Formula, Symmetry, Case, Functional, Remark, Result, observed
thortveitite-type Mn₂V₂O₇, -, "biaxially strained by -2.4% in the (001) plane, cell otherwise fixed", MN15, -, maximum local spin moment 4.537 Bohr magnetons; total energy per atom referenced to zero strain 12.22 meV per atom; mean in-plane normal stress in the tension-positive convention -5.645 GPa, "unstrained Mn2V2O7 (alpha, triclinic, P-1): ordered moment 5.19 μB (single crystal, for Mn, 4 K, single-crystal neutron diffraction refinement)"
beta-O, R-3m, -2% biaxial strain in the (0001) plane, HSEsol, -, magnetic moment 1.00 μ_B/atom, -
Mg3Sc4Al, P4/mmm, -, DFT-PBEsol, -, N(E) within ~0.2 eV of E_F 0.966 states/eV per atom; arithmetic mean of the Voigt and Reuss shear moduli 32.15 GPa; polycrystalline Young's modulus (Hill) 81.25 GPa; elastic stiffness c11 77.57 GPa; elastic stiffness c12 44.56 GPa; elastic stiffness c13 51.17 GPa, -
In3PSb2, P4/mmm, -, OFR2, doubtful: it includes the strain energy of another functional's geometry, heat of formation 0.17 eV atom⁻¹, -
Cu₂MnSnS₄, #39, same cell size and shape as Cu₂HgSnS₄, DFT-r2SCAN, -, average nearest-neighbour interatomic distance 2.345 Å; average distance from the Mn site to its 4 nearest neighbors 2.456 Å, -
C₈H₆N₂O₂S₄, #2, at 2 GPa, HSE06+D3, -, calculated energy band gap 1.69 eV, -
InTlF₆, #148, -, HSE06+BSE, -, lowest direct exciton binding energy 0.891 eV; BSE refractive index at 589 nm 1.724, -
K₂CdSi, #63, -, DFT-PBEsol, -, min. optical phonon freq. at Γ (imag. as negative) 55.55 cm⁻¹, -
FeNi₉Cu₂, #123, "ε_[001] = -1.2%, uniaxial", PBEsol+DMFT, -, maximum long-time d-shell magnetic moment in the paramagnetic phase 2.486 Bohr magnetons; largest instantaneous d-shell magnetic moment 2.722 Bohr magnetons, -
MnSe, P-3m1, -2% biaxial strain in the (0001) plane, r2SCAN+rVV10, -, volume per atom 23.8 Å^3/atom, unstrained MnSe (P63mc): volume 24.70 Å³/atom (diffraction)
ScPt₅Sb, #123, at 3 GPa, DFT-PBEsol, -, volume per atom 16.8 Å^3/atom, -
Ca₂Ge₄Se₃S₃, #10, -, DFT (LDA), -, heat of formation -0.87 eV atom⁻¹, -